Calculated properties

Task: estimate the r2SCAN meta-GGA result for NbPbTa7 (space group No. 44).
Answer: ρ 15.45 g/cm3, mean nearest-neighbour distance 2.837 Å, average distance between Nb and its 14 nearest neighbours 3.076 Å and average distance between Ta and its 14 nearest neighbours 3.088 Å

Task: estimate the DFT (PBEsol) result for GaRu4Sc5 (space group No. 123).
Answer: V/N 16.4 Å3/atom

Task: estimate the HSE06 hybrid DFT result for a BrF2K3(0 1 0) slab (space group No. 71) (13.1 Å film).
Answer: surface energy γ 0.20 J/m2

Q: What does DFT (PBEsol) give for the (100) surface of TaNbSe8 (space group P422) (17.6 Å film)?
A: The calculated E_gap is 0.00 eV.

Q: What does BEEF-vdW give for HgLaPd4 (space group No. 216)?
A: The near-Fermi-level density of states (DOS, window half-width ≈ 0.4 eV) is 0.446 states/eV per atom.

Q: What does DFT (PBEsol) give for Hg2OS (space group No. 122)?
A: The incompressibility is 75 GPa.

Task: estimate the r2SCAN meta-GGA result for a neutral fluorine interstitial defect (F_i) in AlAsIn2N2 (space group No. 44) (30-atom cell).
Answer: maximum change in position of a host atom 0.224 Å

Q: What does HSEsol give for a 2D sheet of GaInTe2 (space group No. 156) (1 layer) (remark: doubtful: this k-mesh is coarse for a metal)?
A: The electron affinity χ is 3.80 eV.

Task: estimate the SevenNet-l3i5 (machine-learned potential) result for Ag2AlGaPt2 (space group No. 6).
Answer: ΔEf -0.42 eV atom⁻¹

Q: What does DFT (PBEsol) give for a (001) slab of NSc2 (about 7 Å thick, with Ga for the outermost Sc)?
A: The mean nearest-neighbour distance is 2.198 Å, the vertical distance between the top and bottom atoms is 4.602 Å and the dNN between a substituted site and the rest of the film is 2.261 Å.

Q: What does r2SCAN+rVV10 give for N4NbTa2V (space group No. 187) (remark: doubtful: it includes the strain energy of another functional's geometry)?
A: The ΔEf is -1.38 eV atom⁻¹.

Q: What does DFT (PBEsol) give for O8SiSrV2 (space group No. 147)?
A: The cell parameter a is 5.293 Å, the length of lattice vector c is 6.557 Å, the ρ is 3.608 g/cm3, the mean nearest-neighbour distance is 1.775 Å and the smallest interatomic separation is 1.643 Å.

Q: What does r2SCAN meta-GGA give for a Nb2Si(1 0 0) slab (space group No. 140) (12.3 Å film)?
A: The E_vac − EF is 3.59 eV.

Q: What does HSE06 hybrid DFT give for the (100) surface of SrIrNiSb2 (space group P4/nmm) (11.4 Å film)?
A: The near-Fermi-level density of states (DOS, window half-width ≈ 0.2 eV) is 0.499 states/eV per atom.

Q: What does r2SCAN+SOC give for Ag5Au3CuSn2 (space group No. 8)?
A: The calculated E_gap is 0.00 eV.

Task: estimate the DFT (PBEsol) result for a Pb4S2Se3Sn(0 1 0) slab (space group No. 8) (8.5 Å film).
Answer: IP 4.48 eV

Q: What does DFT (PBEsol) give for Ta substituting for Ga in Ga2Te5 (space group I4/m) (1 in 8) (remark: doubtful: the moment doesn't fit the electron count, so bands are partly filled on this k-mesh)?
A: The calculated max. energy gap near EF is 0.354 eV and the calculated energy gap between occupied and unoccupied states is 0.000 eV.
In experiments on Ga2Te5 (I4/m), the smallest direct gap is 1.36 eV (film, optical absorption corrected for scattering).

Task: estimate the DFT (PBEsol) result for a Cl2K(0 1 0) slab (space group No. 12) (6.5 Å film).
Answer: surface energy γ 0.30 J/m2

Task: estimate the r2SCAN meta-GGA result for an AuC2SV4(11-20) slab (space group No. 187) (4.5 Å film).
Answer: surface energy γ 2.15 J/m2

Q: What does DFT (PBEsol) give for a CuSe2Y(11-20) slab (space group No. 156) (6.1 Å film)?
A: The IP is 4.61 eV.

Q: What does DFT (PBEsol) give for a Ge2Pt3SiTi3(1 0 0) slab (space group No. 44) (6.2 Å film)?
A: The E_vac − EF is 4.31 eV.

Task: estimate the HSE06 hybrid DFT result for an As4La5P(1 0 0) slab (space group No. 71) (8.6 Å film) (remark: doubtful: it includes the strain energy of another functional's geometry).
Answer: surface energy γ 1.17 J/m2

Task: estimate the r2SCAN+D3(BJ) result for a 2D sheet of Mo2S5Se3Sn2 (space group No. 8) (1 layer).
Answer: cleaving energy 0.37 J/m2

Task: estimate the HSE03 result for CeKS4Si (space group No. 4).
Answer: calculated energy gap between occupied and unoccupied states 2.898 eV and largest local magnetic moment (spin contribution) 0.982 μ_B